Computed values

Within HSE06+D3, sodium hydrogen selenide (NaHSe) [P4/nmm, tetragonal] (on the lattice of NaHS) is found to have a strong-absorption onset (α = 10 μm⁻¹) of 5.526 eV, an optical reflectivity at a wavelength of 589 nm of 9.562 %, a n(589 nm) of 1.895, an extinction coefficient κ (λ = 589 nm) of 0.000, a n(193 nm) of 2.635 and an extinction coefficient κ (λ = 193 nm) of 0.730. Within r²SCAN, ordered Hf0.25Zr0.75O2 [P422, tetragonal] is found to have a strong-absorption onset (α = 10 μm⁻¹) of 5.028 eV, an optical reflectivity at a wavelength of 589 nm of 15.47 %, a n(589 nm) of 2.297, an extinction coefficient κ (λ = 589 nm) of 0.000, a n(193 nm) of 2.847 and an extinction coefficient κ (λ = 193 nm) of 0.935. Within HSE06, Na3CrH6 [C2/m, monoclinic] (-1% biaxial strain in the (001) plane) is found to have a strong-absorption onset (α = 10 μm⁻¹) of 5.340 eV, an optical reflectivity at a wavelength of 589 nm of 7.977 %, a n(589 nm) of 1.787, an extinction coefficient κ (λ = 589 nm) of 0.000, a n(193 nm) of 2.036 and an extinction coefficient κ (λ = 193 nm) of 1.246. Measurements on unstrained Ag3PO4 (cubic H2_1, P-43n) find a refractive index of 1.975 (at 589 nm). body-centered cubic silver(I) phosphate (+1.6% uniaxial strain along [001], other dimensions held) was studied in PBEsol, where its strong-absorption onset (α = 10 μm⁻¹) equals 3.550 eV, its optical reflectivity at a wavelength of 589 nm equals 15.32 %, its n(589 nm) equals 2.266, its extinction coefficient κ (λ = 589 nm) equals 0.191, its n(193 nm) equals 1.782 and its extinction coefficient κ (λ = 193 nm) equals 0.942. Within WC, Zn3Se2Te [I-4m2] is found to have a strong-absorption onset (α = 10 μm⁻¹) of 2.380 eV, an optical reflectivity at a wavelength of 589 nm of 28.75 %, a n(589 nm) of 3.283, an extinction coefficient κ (λ = 589 nm) of 0.298, a n(193 nm) of 1.783 and an extinction coefficient κ (λ = 193 nm) of 2.146. K2Au2HfTe4 [C222, orthorhombic] was studied in r2SCANh, where its strong-absorption onset (α = 10 μm⁻¹) equals 2.196 eV, its optical reflectivity at a wavelength of 589 nm equals 31.67 %, its n(589 nm) equals 3.538, its extinction coefficient κ (λ = 589 nm) equals 0.339, its n(193 nm) equals 2.145 and its extinction coefficient κ (λ = 193 nm) equals 1.438. Within RS-DDH, gallium antimonate (GaSbO4) [P2/c, monoclinic] is found to have a strong-absorption onset (α = 10 μm⁻¹) of 5.410 eV, an optical reflectivity at a wavelength of 589 nm of 9.906 %, a n(589 nm) of 1.919, an extinction coefficient κ (λ = 589 nm) of 0.000, a n(193 nm) of 2.172 and an extinction coefficient κ (λ = 193 nm) of 0.326. Within MS0, Na2HCl [P4/mmm, tetragonal] is found to have a strong-absorption onset (α = 10 μm⁻¹) of 5.098 eV, an optical reflectivity at a wavelength of 589 nm of 5.923 %, a n(589 nm) of 1.643, an extinction coefficient κ (λ = 589 nm) of 0.000, a n(193 nm) of 1.659 and an extinction coefficient κ (λ = 193 nm) of 0.896. BaBiSe2F [P4/nmm, tetragonal] was studied in PBEsol, where its strong-absorption onset (α = 10 μm⁻¹) equals 0.913 eV, its optical reflectivity at a wavelength of 589 nm equals 50.90 %, its n(589 nm) equals 2.686, its extinction coefficient κ (λ = 589 nm) equals 2.881, its n(193 nm) equals 1.845 and its extinction coefficient κ (λ = 193 nm) equals 1.356. Experimentally, TiO2 (Pbca) has a refractive index of 2.6 (brookite, at 589 nm, single listed value). Within TASK, brookite (titania) is found to have a strong-absorption onset (α = 10 μm⁻¹) of 3.788 eV, an optical reflectivity at a wavelength of 589 nm of 18.63 %, a n(589 nm) of 2.519, an extinction coefficient κ (λ = 589 nm) of 0.000, a n(193 nm) of 1.882 and an extinction coefficient κ (λ = 193 nm) of 1.083. Pb2HgSn3S6 [C2/m] was studied in r2SCAN-L, where its strong-absorption onset (α = 10 μm⁻¹) equals 1.117 eV, its optical reflectivity at a wavelength of 589 nm equals 46.79 %, its n(589 nm) equals 4.575, its extinction coefficient κ (λ = 589 nm) equals 1.821, its n(193 nm) equals 0.978 and its extinction coefficient κ (λ = 193 nm) equals 1.672. Experiment gives PbZrO3 (Pbam) a refractive index of 2.2 (at 589 nm, greatest principal value). Within DD-r2SCANH, lead zirconium oxide (PbZrO3) [R-3c, rhombohedral] is found to have a strong-absorption onset (α = 10 μm⁻¹) of 4.691 eV, an optical reflectivity at a wavelength of 589 nm of 16.25 %, a n(589 nm) of 2.351, an extinction coefficient κ (λ = 589 nm) of 0.000, a n(193 nm) of 3.313 and an extinction coefficient κ (λ = 193 nm) of 1.408. Within TASK, Al3B3N3SbP2 [P31m, trigonal] (-0.75% biaxial strain in the (0001) plane) is found to have a strong-absorption onset (α = 10 μm⁻¹) of 3.268 eV, an optical reflectivity at a wavelength of 589 nm of 23.31 %, a n(589 nm) of 2.865, an extinction coefficient κ (λ = 589 nm) of 0.078, a n(193 nm) of 2.312 and an extinction coefficient κ (λ = 193 nm) of 1.557. Measurements on SrCrO4 (P21/c) find a refractive index of 2.01. Within SG4, strontium chromate (SrCrO4) [Pnma, orthorhombic] is found to have a strong-absorption onset (α = 10 μm⁻¹) of 2.758 eV, an optical reflectivity at a wavelength of 589 nm of 19.38 %, a n(589 nm) of 2.573, an extinction coefficient κ (λ = 589 nm) of 0.000, a n(193 nm) of 2.002 and an extinction coefficient κ (λ = 193 nm) of 1.579. In the lab, MgMoO4 (C2/m) shows a refractive index of 1.83 (powder, at 589 nm, middle principal value, grain immersion in white light). Within TPSS, wolframite-type magnesium molybdate is found to have a strong-absorption onset (α = 10 μm⁻¹) of 2.937 eV, an optical reflectivity at a wavelength of 589 nm of 21.22 %, a n(589 nm) of 2.708, an extinction coefficient κ (λ = 589 nm) of 0.000, a n(193 nm) of 1.972 and an extinction coefficient κ (λ = 193 nm) of 0.701. Ge2SiN4 [I-42d, tetragonal] (+2% uniaxial strain along [001]) was studied in GW (G0W0@r2SCAN), where its strong-absorption onset (α = 10 μm⁻¹) equals 5.954 eV, its optical reflectivity at a wavelength of 589 nm equals 12.91 %, its n(589 nm) equals 2.122, its extinction coefficient κ (λ = 589 nm) equals 0.000, its n(193 nm) equals 2.598 and its extinction coefficient κ (λ = 193 nm) equals 0.231. In the lab, SnO2 (rutile, P42/mnm) shows a refractive index of 2 (approximate). Within HSE06, α-PbO2-type stannic oxide is found to have a strong-absorption onset (α = 10 μm⁻¹) of 4.924 eV, an optical reflectivity at a wavelength of 589 nm of 10.39 %, a n(589 nm) of 1.951, an extinction coefficient κ (λ = 589 nm) of 0.000, a n(193 nm) of 2.170 and an extinction coefficient κ (λ = 193 nm) of 0.362. In experiments on ZrSiO4 (zircon, I41/amd) at ambient pressure, the refractive index is 1.96. reidite (zirconium orthosilicate) [I4_1/a, tetragonal] (at 16 GPa) was studied in HSE06, where its strong-absorption onset (α = 10 μm⁻¹) equals 6.510 eV, its optical reflectivity at a wavelength of 589 nm equals 10.25 %, its n(589 nm) equals 1.942, its extinction coefficient κ (λ = 589 nm) equals 0.000, its n(193 nm) equals 2.406 and its extinction coefficient κ (λ = 193 nm) equals 0.085. Within GW (G0W0@HSE06), hexagonal strontium nickelate [P6_3/mmc, hexagonal] (at 6 GPa) is found to have a strong-absorption onset (α = 10 μm⁻¹) of 4.406 eV, an optical reflectivity at a wavelength of 589 nm of 16.87 %, a n(589 nm) of 2.394, an extinction coefficient κ (λ = 589 nm) of 0.000, a n(193 nm) of 1.302 and an extinction coefficient κ (λ = 193 nm) of 1.555. Experiment gives Li3N (P6/mmm) a refractive index of 2.12 (at 589 nm). Within mTASK, lithium nitride (Li3N) [Pm-3m, cubic] is found to have a strong-absorption onset (α = 10 μm⁻¹) of 3.318 eV, an optical reflectivity at a wavelength of 589 nm of 12.37 %, a n(589 nm) of 2.085, an extinction coefficient κ (λ = 589 nm) of 0.000, a n(193 nm) of 0.942 and an extinction coefficient κ (λ = 193 nm) of 0.552. Sc2VAsO8 [Amm2, orthorhombic] (+2.25% biaxial strain in the (001) plane, other dimensions held) was studied in GW (G0W0@PBEsol), where its strong-absorption onset (α = 10 μm⁻¹) equals 6.036 eV, its optical reflectivity at a wavelength of 589 nm equals 9.318 %, its n(589 nm) equals 1.879, its extinction coefficient κ (λ = 589 nm) equals 0.000, its n(193 nm) equals 2.610 and its extinction coefficient κ (λ = 193 nm) equals 0.566. KO2I [C2/c] was studied in HSEsol, where its strong-absorption onset (α = 10 μm⁻¹) equals 3.427 eV, its optical reflectivity at a wavelength of 589 nm equals 11.58 %, its n(589 nm) equals 2.032, its extinction coefficient κ (λ = 589 nm) equals 0.000, its n(193 nm) equals 1.625 and its extinction coefficient κ (λ = 193 nm) equals 0.684. chalcopyrite MgSiAs2 [I-42d] (-3% biaxial strain in the (100) plane) was studied in SCAN, where its strong-absorption onset (α = 10 μm⁻¹) equals 2.634 eV, its optical reflectivity at a wavelength of 589 nm equals 30.84 %, its n(589 nm) equals 3.498, its extinction coefficient κ (λ = 589 nm) equals 0.009, its n(193 nm) equals 1.634 and its extinction coefficient κ (λ = 193 nm) equals 2.481. Experiment gives CuAlS2 (I-42d) a refractive index of 2.4 (chalcopyrite). chalcopyrite CuAlS2 [I-42d] was studied in HSE06, where its strong-absorption onset (α = 10 μm⁻¹) equals 4.191 eV, its optical reflectivity at a wavelength of 589 nm equals 17.78 %, its n(589 nm) equals 2.458, its extinction coefficient κ (λ = 589 nm) equals 0.000, its n(193 nm) equals 2.319 and its extinction coefficient κ (λ = 193 nm) equals 1.050. Measurements on Ge (Fd-3m) find a refractive index of 4.2 (at 2100 nm). ST12 germanium was studied in mBJ, where its strong-absorption onset (α = 10 μm⁻¹) equals 1.428 eV, its optical reflectivity at a wavelength of 589 nm equals 59.47 %, its n(589 nm) equals 6.263, its extinction coefficient κ (λ = 589 nm) equals 3.011, its n(193 nm) equals 0.888 and its extinction coefficient κ (λ = 193 nm) equals 2.535. Within PBEsol, WPb3S4Se4 [R3m, rhombohedral] is found to have a strong-absorption onset (α = 10 μm⁻¹) of 0.676 eV, an optical reflectivity at a wavelength of 589 nm of 38.26 %, a n(589 nm) of 3.146, an extinction coefficient κ (λ = 589 nm) of 1.787, a n(193 nm) of 1.340 and an extinction coefficient κ (λ = 193 nm) of 1.924. As measured, unstrained SnSe (orthorhombic distorted rock salt, Pnma) has a refractive index of 3.9 (300 K). Within GAM, orthorhombic tin(II) selenide [Pnma, orthorhombic] (+2.4% shear strain between [100] and [010]) is found to have a strong-absorption onset (α = 10 μm⁻¹) of 1.459 eV, an optical reflectivity at a wavelength of 589 nm of 49.35 %, a n(589 nm) of 4.704, an extinction coefficient κ (λ = 589 nm) of 2.149, a n(193 nm) of 0.875 and an extinction coefficient κ (λ = 193 nm) of 2.021. Within PBEsol, Ba4O2TeSe [Amm2, orthorhombic] is found to have a strong-absorption onset (α = 10 μm⁻¹) of 3.020 eV, an optical reflectivity at a wavelength of 589 nm of 20.31 %, a n(589 nm) of 2.639, an extinction coefficient κ (λ = 589 nm) of 0.056, a n(193 nm) of 1.608 and an extinction coefficient κ (λ = 193 nm) of 1.363. SrCuSF [P4/nmm] (-3.6% uniaxial strain along [001]) was studied in PBEsol, where its strong-absorption onset (α = 10 μm⁻¹) equals 2.779 eV, its optical reflectivity at a wavelength of 589 nm equals 22.35 %, its n(589 nm) equals 2.789, its extinction coefficient κ (λ = 589 nm) equals 0.105, its n(193 nm) equals 2.416 and its extinction coefficient κ (λ = 193 nm) equals 0.880. Within r2SCAN+rVV10, Sr2Ca2Bi2Se [I4/mmm, tetragonal] is found to have a strong-absorption onset (α = 10 μm⁻¹) of 1.623 eV, an optical reflectivity at a wavelength of 589 nm of 37.01 %, a n(589 nm) of 3.780, an extinction coefficient κ (λ = 589 nm) of 1.074, a n(193 nm) of 0.941 and an extinction coefficient κ (λ = 193 nm) of 1.497. Within r²SCAN, ordered Sc0.125Al0.75Ga0.125N [P3m1, trigonal] (+3.6% uniaxial strain along [0001]) is found to have a strong-absorption onset (α = 10 μm⁻¹) of 4.164 eV, an optical reflectivity at a wavelength of 589 nm of 14.76 %, a n(589 nm) of 2.248, an extinction coefficient κ (λ = 589 nm) of 0.000, a n(193 nm) of 2.705 and an extinction coefficient κ (λ = 193 nm) of 0.746. beta-SrGeP2O8 was studied in PBEsol, where its strong-absorption onset (α = 10 μm⁻¹) equals 5.483 eV, its optical reflectivity at a wavelength of 589 nm equals 8.054 %, its n(589 nm) equals 1.792, its extinction coefficient κ (λ = 589 nm) equals 0.000, its n(193 nm) equals 2.000 and its extinction coefficient κ (λ = 193 nm) equals 0.370.